With DFT-PBE, we obtain for PbFCl [P6<sub>3</sub>/mmc, hexagonal] (uniaxial [0001] strain of +0.5%) an electron band mass of 0.60 m₀.

Calculations on Al<sub>3</sub>NPAs [P3m1, trigonal] with DFT (LDA) yield a bulk elastic modulus of 96 GPa.

With HSE06@PBE, we obtain for a two-dimensional (2D) nanosheet of BiSb<sub>3</sub>Se<sub>2</sub>Te<sub>4</sub> (+0.5% in-plane biaxial strain) an electron affinity of 4.36 eV.

With r2SCAN+rVV10, we obtain for Hf5ZrN6 [P2/m] (+2% biaxial strain in the (001) plane) a density of electronic states g(E) within roughly 0.4 eV on either side of the Fermi level of 0.283 states/eV per atom.

Calculations on HgZnSn<sub>2</sub>O<sub>6</sub> [R3, rhombohedral] ((0001) in-plane biaxial strain of +1.2%) with DFT-PBE yield an ε<sub>zz</sub> (z normal to the (0001) plane) of -1.058 %.

With DFT-PBEsol, we obtain for CuSn2 [Cmmm] a computed band gap E<sub>g</sub> of 0.00 eV.

Calculations on Ta<sub>3</sub>W<sub>3</sub>C<sub>2</sub>N [P3, trigonal] with SevenNet-l3i5 (machine-learned potential) yield a c<sub>44</sub> of 100.1 GPa, a Poisson's ratio ν<sub>H</sub> in the Hill approximation of 0.358, a v<sub>L</sub> (polycrystal) of 4.673 km s⁻¹, a polycrystalline transverse sound velocity of 2.198 km s⁻¹ and a Debye temperature Θ<sub>D</sub> from the average sound velocity of 312.5 K.

With DFT-PBE, we obtain for Mg<sub>2</sub>Cd<sub>2</sub>HgSe<sub>5</sub> [P3m1, trigonal] ((11-20) in-plane biaxial strain of +3%) an ε<sub>zz</sub> (z normal to the (11-20) plane) of -2.776 %.

Calculations on WMoS<sub>4</sub> [P-6m2, hexagonal] with DFT-HSE06 yield a computed band gap E<sub>g</sub> of 1.48 eV. Measurements on WMoS4 (alloy, P63/mmc) find a band gap of 1.4 eV (photoluminescence at ambient conditions).

Calculations on rock-salt zirconium monoxide with DFT-PBEsol yield an E<sub>form</sub> of -2.48 eV/atom.

With DFT-PBEsol, we obtain for FePtNi [P3m1, trigonal] ((0001) in-plane biaxial strain of -2%) an ε<sub>zz</sub> (z normal to the (0001) plane) of 1.376 %.

With DFT (LDA), we obtain for Co3Ni5Si3Ge [Pm] a density of electronic states g(E) within roughly 0.4 eV on either side of the Fermi level of 0.600 states/eV per atom.

With DFT-PBE, we obtain for B2 CdAg a density of electronic states g(E) within roughly 0.2 eV on either side of the Fermi level of 0.263 states/eV per atom, a ⟨v<sub>F</sub>⟩ of 14.41 10⁵ m/s, a Hill shear modulus of 17.12 GPa, an E<sub>Hill</sub> of 47.75 GPa, a c<sub>11</sub> of 78.65 GPa and a c<sub>12</sub> of 73.83 GPa.

Calculations on Cd2SSe [R-3m] with MACE-MPA-0 (machine-learned potential) (remark: without LO-TO splitting) yield a highest optical phonon frequency at Γ of 202 cm-1.

Calculations on HfNbO6Pb2 [P4/mmm] (+1.2% (110) biaxial strain) with DFT-PBEsol yield a density of electronic states g(E) within roughly 0.2 eV on either side of the Fermi level of 0.366 states/eV per atom, a strain-induced change in total energy of 2.933 meV per atom and an avg. in-plane stress (+ = tension) of 3.128 GPa.

With PET-OMAD-S (machine-learned potential), we obtain for tantalum phosphide (TaP) [I4<sub>1</sub>md, tetragonal] (uniaxial [100] strain of -3%) (remark: without LO-TO splitting) a highest optical phonon frequency at Γ of 399 cm-1. In the lab, unstrained TaP (I41md) shows a highest zone-centre phonon of 411 cm⁻¹ (single crystal, Raman at room temperature).